Computed values

The neutral O self-interstitial in M'-type YTaO4 (pure-element reservoirs, 24-atom supercell) was studied in PBEsol (remark: doubtful: it includes the strain energy of another functional's geometry), where its formation energy equals 0.93 eV.
A (010) slab of Ca2ZnSn [No. 38] (8.7 Å thick film) was studied in PBE, where its surface energy per unit area equals 0.68 J/m^2.
Within PBE, a two-dimensional structure of ZrCl (remark: doubtful) is found to have an average DOS within approximately ±0.4 eV of the Fermi level of 0.238 states/eV per atom.
Within PBEsol, KYOS [No. 25] is found to have a computed largest energy gap near the Fermi level of 1.593 eV and a computed E_gap (HOMO-LUMO) of 1.593 eV.
A neutral O vacancy defect (site 4 of 5) in a sheet of Nb2O5 (28-atom host supercell) was studied in HSE06 (remark: doubtful), where its CBM depth below vacuum equals 4.94 eV.
Within r2SCAN, Hf3NbN4 [C2/m] is found to have an average DOS within approximately ±0.2 eV of the Fermi level of 0.314 states/eV per atom.
Pt3Ge [No. 12] was studied in PBEsol, where its computed band gap Eg equals 0.00 eV.
Within PBEsol, ordered In0.25Al0.75N [No. 156] is found to have a lattice constant a of 3.207 Å, a c-axis lattice parameter of 10.46 Å, a volumetric mass density of 4.488 g/cm3, a mean nearest-neighbor separation of 1.914 Å and a closest atom–atom distance of 1.873 Å.
A (110) slab of stishovite (SiO2) [No. 136] (14.8 Å thick film) was studied in HSE06@PBE, where its CBM depth below vacuum equals 3.36 eV. When SiO2 (phase not stated) is measured, the electron affinity is 0.9 eV.
Within PBE, Ta3Nb3HgSn [No. 146] is found to have an average DOS within approximately ±0.4 eV of the Fermi level of 1.176 states/eV per atom and a ΔE_mix vs. Pm-3 Nb6HgSn and Pm-3 Ta6HgSn of -3.277 meV/atom.
Ti2GaAl [Pmmm] was studied in MACE-MPA-0 (machine-learned potential), where its bulk elastic modulus equals 121 GPa.
Within PBE, MnP-type NiSi is found to have a lattice constant a of 5.199 Å, a lattice constant b of 3.347 Å, a c-axis lattice parameter of 5.635 Å, a volumetric mass density of 5.878 g/cm3, a mean nearest-neighbor separation of 2.290 Å and a closest atom–atom distance of 2.290 Å. When NiSi (Pnma) is measured, a = 5.182, b = 3.334, c = 5.619 Å (powder X-ray diffraction, on the paper's own axes) and the density is 5.86 g/cm³ (B31 (MnP type)).